optB88-vdW run on Hg1 O6 Sn2 Zn1 in #146 finished: calculated Eg = 0.54 eV
PBE run on Au1 Br2 Cl1 Na2 in #156 finished: calculated Eg = 1.24 eV
HSE06@PBE run on Ca3 Pb1 Se4 in #47 finished: calculated Eg = 2.33 eV
B3PW91 run on sphalerite (ZnS) finished: calculated Eg = 3.58 eV; vs measured: band gap = 3.7 eV (295 K, optical transmission)
RPBE+SOC run on Ag1 Al3 in #123 finished: calculated Eg = 0.00 eV
HSE06@PBE run on Si11 Sn1 in #8 finished: calculated Eg = 0.71 eV
HSE06@PBE run on Ca1 O4 Rh2 in #227 finished: calculated Eg = 2.87 eV
PBEsol run on Bi1 Ca6 N2 Sb1 in #225 finished: calculated Eg = 0.32 eV
GW (G0W0@PBE) run on Br1 Tl1 in #216 finished: calculated Eg = 4.77 eV; vs measured: Br1 Tl1 (CsCl type, Pm-3m): band gap = 2.68 eV
PBEsol run on In1 N3 Sc1 Y1 in #156 finished: calculated Eg = 1.10 eV
LDA run on Ge1 O2 Sn1 in #11 finished: calculated Eg = 0.46 eV
RPBE run on Cd4Hg4S7Se in Pm, +1% biaxial strain in the (001) plane finished: calculated Eg = 0.42 eV